First-principles data

HSE06@PBE gives ordered TlIn0.5Ga0.5Se2 (space group I-42m) (+4.5% [001] uniaxial strain, lateral dimensions fixed) a theoretical electronic band gap of 1.36 eV.

DFT (PBE) predicts that Sc2O2Te (space group I4/mmm) (remark: doubtful: the gap is so narrow that the bands may be crossed or inverted) has a theoretical electronic band gap of 0.10 eV.

DFT (PBEsol) gives Hg2AsI (space group R3m) ((0001) biaxial strain, ε = -1.6%) a theoretical electronic band gap of 0.00 eV.

hybrid DFT (HSE06) predicts that LaDyAl2O6 (space group R32) has a theoretical electronic band gap of 5.08 eV.

PBE+D3(BJ) predicts that RbKO (space group P4/nmm) has a theoretical electronic band gap of 1.60 eV.

DFT (r2SCAN) predicts that Li2MnSiO4 (space group Fmm2) has a theoretical electronic band gap of 2.64 eV.

HSE06@PBE gives Li2W2O7 (space group P-1) ((001) biaxial strain, ε = +2%) a theoretical electronic band gap of 5.32 eV. In the lab, unstrained Li2W2O7 (P-1) shows an optical gap of 4.03 eV (powder, absorption onset in UV-Vis diffuse reflectance).

hybrid DFT (HSE06) predicts that tausonite (SrTiO3) (+1% biaxial strain parallel to (001), zero out-of-plane strain) has a theoretical electronic band gap of 3.17 eV. As measured, unstrained SrTiO3 (Pm-3m) has a band gap of 3.2 eV (powder, photoelectrochemical photocurrent spectrum).

HSE06@PBE predicts that Ba2YNbO6 (space group Fm-3m) (+2% biaxial strain parallel to (111), zero out-of-plane strain) has a theoretical electronic band gap of 4.74 eV. When unstrained Ba2YNbO6 (Fm-3m) is measured, the band gap is 3.8 eV (powder, diffuse reflectance).

PBE0@PBE predicts that TlAlSe2 (space group I4/mcm) ((100) biaxial strain, ε = +2.25%) has a theoretical electronic band gap of 1.58 eV.

hybrid DFT (HSE06) gives LaYAlScO6 (space group R3) a theoretical electronic band gap of 5.59 eV.

DFT (PBEsol) gives InPbTe2 (space group P4/mmm) a theoretical electronic band gap of 0.00 eV.

hybrid DFT (HSE06) gives LiMnO2 (space group P-1) (-4.5% biaxial strain parallel to (001), zero out-of-plane strain) a theoretical electronic band gap of 3.72 eV.

PBE+D3(BJ) predicts that ordered MoSe0.5Te1.5 (space group P3m1) (+2% [11-20] uniaxial strain, lateral dimensions fixed) has a theoretical electronic band gap of 0.44 eV.

PBE0 predicts that wurtzite CdTe has a theoretical electronic band gap of 2.04 eV. As measured, CdTe (P63mc) has a band gap of 1.47 eV (film, UV-Vis absorption).

DFT (PBEsol) predicts that a sheet of AlGa2Sb3Se9 has a theoretical electronic band gap of 0.49 eV.